Simulation summary

With PET-OMat-S (machine-learned potential), we obtain for LaPdCuGa [R3m] an average volume per atom of 20.6 A^3/atom.
Calculations on MoRu4Ni3 [Pmm2] with AM05 yield an average volume per atom of 12.4 A^3/atom.
With MACE-MPA-0 (machine-learned potential), we obtain for MgCu2SiS2Se2 [Fmm2] an average volume per atom of 20.7 A^3/atom.
With r2SCAN+D3(BJ)-ATM, we obtain for Ti3C2O [C2/m] an average volume per atom of 9.9 A^3/atom.
Calculations on MgTaOs2 [P4/mmm] with PBEsol yield an average volume per atom of 15.3 A^3/atom.
Calculations on Ta4NbMo2 [Cmmm] with OFR2 yield an average volume per atom of 17.5 A^3/atom.
With MACE-MPA-0 (machine-learned potential), we obtain for BaSr3Au2O [Immm] an average volume per atom of 31.4 A^3/atom.
Calculations on Na3BaSr2AsSb2 [Amm2] with PET-MAD-S 1.6 (machine-learned potential) yield an average volume per atom of 31.5 A^3/atom.
With r2SCAN, we obtain for AuCuSeS3 [P21/m] an average volume per atom of 20.6 A^3/atom.
Calculations on CaAg2Ga [R-3m] with r2SCAN+D3(BJ) yield an average volume per atom of 20.7 A^3/atom.
With B3LYP, we obtain for CsRbInBr5 [Pmmm] an average volume per atom of 44.4 A^3/atom.
With PBEsol, we obtain for Y3RhGa3Si2 [P-62m] an average volume per atom of 18.6 A^3/atom.
With PBEsol, we obtain for ordered RbO2I0.25Cl0.75 [Imm2] an average volume per atom of 20.2 A^3/atom.
With LDA, we obtain for Cs2AlHF4 [P4/mmm] an average volume per atom of 18.4 A^3/atom.
Calculations on LaNbO4 (lanthanum niobate) [Cmc2_1] with MACE-MPA-0+D3(BJ) (machine-learned potential) yield an average volume per atom of 13.9 A^3/atom. Experimentally, LaNbO4 (C2/c) has a volume of 13.85 Å³/atom (diffraction).
With r2SCAN, we obtain for Fe4Co3NiPt4 [Imm2] an average volume per atom of 12.9 A^3/atom.